Simulation summary

* MnCoNi4O8 (F-43m): r²SCAN net magnetic moment 0.86 μB per atom
* fluorite-type nickel disilicide: GGA-PBEsol volume 13.0 Å³ per atom [measured: volume 13.17 Å³/atom (diffraction)]
* Mo2WTa (P2/m), ε_biax = -1% in the (001) plane: r²SCAN volume 16.1 Å³ per atom
* Zn3Ca2Ba2HgO8 (P4/mmm), +1.6% uniaxial strain parallel to [100]: PET-OMAD-S (machine-learned potential) volume 15.1 Å³ per atom